Compound & Space group & System & observed & Method & Volume [Å³/atom] \\
\hline
CsTiF₃ (cesium titanium fluoride) & No. 221 & - & - & DFT-PBE & 17 \\
cubic SrZrO₃ & No. 221 & +3% biaxial strain in the (111) plane & unstrained SrZrO3 (Pnma): volume = 13.79 Å³/atom (diffraction) & DFT-PBEsol & 15 \\
La2FeAlO6 & R-3 & -4.5% uniaxial strain along [0001] & - & SevenNet-0 (machine-learned potential) & 12 \\
GeSi₃O₈ & No. 143 & - & - & DFT-PBE & 17 \\
CdHgZn₂S₄ (cadmium mercury zinc sulfide) & No. 156 & -1% biaxial strain in the (0001) plane & - & DFT-PBE & 23 \\
zinc-blende HgSe & F-43m & +1.5% biaxial strain in the (001) plane & unstrained HgSe (F-43m): volume = 28.07 Å³/atom (diffraction) & Stillinger-Weber (force field) & 28 \\
Sn₂SSe & No. 31 & +2% biaxial strain in the (010) plane & - & DFT (LDA) & 25 \\
alpha-cristobalite SiO₂ & - & - & volume = 14.36 Å³/atom (301 K, diffraction) & non-SCC DFTB (tight binding) & 14 \\
Hf₂ZrO₆ (hafnium zirconium oxide) & No. 71 & - & - & SevenNet-0 (machine-learned potential) & 11 \\
Li₅TiNAs₂ & No. 123 & - & - & MACE-MPA-0 (machine-learned potential) & 14 \\
ScNbO₄ (scandium niobium oxide) & No. 115 & - & - & PET-OMat-S (machine-learned potential) & 11 \\
WMoS₂Se₂ & No. 187 & -1% biaxial strain in the (0001) plane & - & r2SCAN+D3(BJ) & 19 \\